DFT results

## MoN (P63/mmc), +1% uniaxial strain along [0001]
MACE-MPA-0 (machine-learned potential) results
V/N: 10 A^3/atom
experiment: unstrained MoN (P63mc): volume 10.01 Å³/atom (diffraction)

## Ca6S5Se (C2/m), -3% uniaxial strain along [100], other dimensions held
DFT-PBEsol results
lowest q = 0 optical phonon frequency ν_opt (minus sign if imaginary): 127.0 cm^-1
relative permittivity ε_r (electronic contribution, averaged over directions): 5.413
zero-frequency electronic refractive index (directional average): 2.327

## Cu-Sn compound Cu7Sn (Fm-3m, no. 225)
r2SCAN+SOC results
DOS within ~0.2 eV of E_F: 0.284 states/eV per atom

## CoMnO3 (R3)
DFT-PBEsol results
remark: doubtful: a reported test of magnetic order or of stability may not show what is said of it
net spin moment: 0.4 Bohr magnetons per atom
experiment: CoMnO3 (ilmenite, R-3): saturation moment per atom 0.144 μB (extrapolated to 0 K and infinite field)

## ordered Hf0.5Ti0.5SeTe (P-3m1, no. 164)
BEEF-vdW results
remark: without LO-TO splitting
maximum zone-center phonon frequency (no LO-TO splitting): 254 cm^-1

## lanthanum cobalt phosphide LaCoP (I41md, no. 109), under biaxial strain of +0.8% in the (001) plane
DFT-HSE06 results
DOS within ~0.2 eV of E_F: 0.529 states/eV per atom
energy difference ΔE with respect to the unstrained lattice: 1.529 meV atom⁻¹
average in-plane normal stress (+ tensile, − compressive): 1.571 GPa

## cesium thallium fluoride Cs4TlF5 (I4, no. 79)
DFT-r2SCAN results
V/N: 26 A^3/atom

## ZnOsK2C6N6 (Fm-3m, no. 225)
DFT (LDA) results
calculated minimum direct energy gap: 3.843 eV

## rhenium nickel boride ReNiB2 (Amm2, no. 38)
DFT-HSE06 results
V/N: 9 A^3/atom

## Na4Be4AsP3 (I4mm)
DFT-r2SCAN results
remark: without LO-TO splitting
maximum zone-center phonon frequency (no LO-TO splitting): 588 cm^-1

## Al2PAs (Pmc21), +1.5% uniaxial strain along [100], other dimensions held
mBEEF results
energy difference ΔE with respect to the unstrained lattice: 2.313 meV atom⁻¹
uniaxial stress σ (positive in tension): 2.276 GPa

## AlB2-type TiB2 (P6/mmm, no. 191), (10-10) in-plane biaxial strain of +2.4%, no out-of-plane cell relaxation
DFT-r2SCAN results
DOS within ~0.2 eV of E_F: 0.139 states/eV per atom
energy difference ΔE with respect to the unstrained lattice: 19.49 meV atom⁻¹
average in-plane normal stress (+ tensile, − compressive): 14.47 GPa